We ran DFT (PBEsol) on MoCo3 [P-6m2] and found that its formation energy is 0.17 eV per atom. In experiments on MoCo3 (P63/mmc), the formation enthalpy is -21.2 kJ/mol, or -0.05493 eV/atom (298 K, solid-electrolyte emf data).
When Fe3PtNi4 [Pmmm] is calculated with PET-OMat-S (machine-learned potential), the bulk modulus is 174 GPa.
When Sr2Ag2MnO2Se2 [I4/mmm] is calculated with PET-OMat-S (machine-learned potential), the volume is 19.3 Å³ per atom.
We ran PET-MAD-S 1.6 (machine-learned potential) on MoCr5AlGa [Pmm2] (+1.2% biaxial strain in the (001) plane) and found that its volume is 12.6 Å³ per atom.
We ran DFT (PBEsol) on Ag7Cu [C2/m, monoclinic] and found that its formation energy is 0.04 eV per atom.
When Ag2HgSiSeTe3 [Cm] (Cm order with 50% unlike pairs) is calculated with MACE-MPA-0 (machine-learned potential) (remark: doubtful: it relaxed to a cell whose proportions differ from the given one's by over 8%), the highest zone-centre vibration of the computed cell is 306.2 cm⁻¹ and the energy relative to the Cm order with 67% unlike pairs is 69.83 meV/atom.
We ran r2SCAN meta-GGA on MgAgInSe2S [P1, triclinic] (P1-ordered, unlike-pair fraction 56%) (remark: doubtful) and found that its hole mass (harmonic mean over directions) is 0.968 m_e.
When WIrCoCu [F-43m, cubic] (at 2 GPa) is calculated with DFT-LDA, the magnetic moment is 0.23 μB per atom.
We ran PBEsol+DMFT on Cr3NbHf2N6 [P3m1, trigonal] (at 5 GPa) and found that its computed band gap is 0.00 eV.
When Mg4Ta2O9 [P3] is calculated with SevenNet-l3i5 (machine-learned potential), the lowest optical phonon at the zone centre (negative if imaginary) is 53.42 cm⁻¹.
When MgAg2GeTe4 [Fmm2, orthorhombic] is calculated with PET-OMAD-S (machine-learned potential), the volume is 31.3 Å³ per atom.
When KAuS2O8 [P-1, triclinic] is calculated with DFT-LDA (remark: doubtful), the hole mass (harmonic mean over directions) is 3.140 m_e.
When Cs4Hg4Tl4BiSb3 [R3m, rhombohedral] is calculated with PET-OMat-S (machine-learned potential), the lowest optical phonon at the zone centre (negative if imaginary) is 16.05 cm⁻¹.
We ran GW (G₀W₀@PBE) on HBr phase III ((001) plane strained biaxially by +2.4%, remaining dimensions unchanged) and found that its computed smallest direct gap is 7.280 eV.
We ran vdW-DF on 1T-TiSe2 (uniaxial strain ∥ [1-100]: +1.5%) and found that its computed band gap is 0.00 eV. Measurements on unstrained TiSe2 (1T, normal state (1x1x1), P-3m1) find a band gap of 0.08 eV (300 K, ARPES).
When Hf3Fe [Cmcm] is calculated with MACE-MPA-0 (machine-learned potential), the formation energy is -0.15 eV per atom.
We ran SevenNet-l3i5 (machine-learned potential) on PInO3 [Pnma, orthorhombic] and found that its volume is 12.2 Å³ per atom.
When CO2 [Pbcn, orthorhombic] (at 1.5 GPa) is calculated with r2SCAN-L (remark: doubtful), the hole mass (harmonic mean over directions) is 3.017 m_e.
When Ti2W5 [C2/m] is calculated with r2SCAN+SOC, the density of states within about 0.2 eV of the Fermi level is 0.778 states/eV per atom.
When CsYCl2Br2 [R3m] (on the lattice of RbYCl2Br2) is calculated with r2SCAN meta-GGA, the mean distance to the nearest neighbour is 2.865 Å and the mean distance from the Cs site to its 8 nearest neighbours is 3.467 Å.
When K3Tl2Br5 [I4/mmm, tetragonal] is calculated with MACE-MPA-0 (machine-learned potential), the volume is 38.1 Å³ per atom.
When NbSn [Pm-3m, cubic] is calculated with DFT (PBEsol), the computed band gap is 0.00 eV.
We ran DFT (PBEsol) on Y2S2Te [P-3m1, trigonal] and found that its computed smallest direct gap is 1.852 eV.
When ordered Ba1.5Sr0.5SiO4 [Amm2, orthorhombic] is calculated with HSE06 hybrid DFT, the computed band gap is 4.86 eV.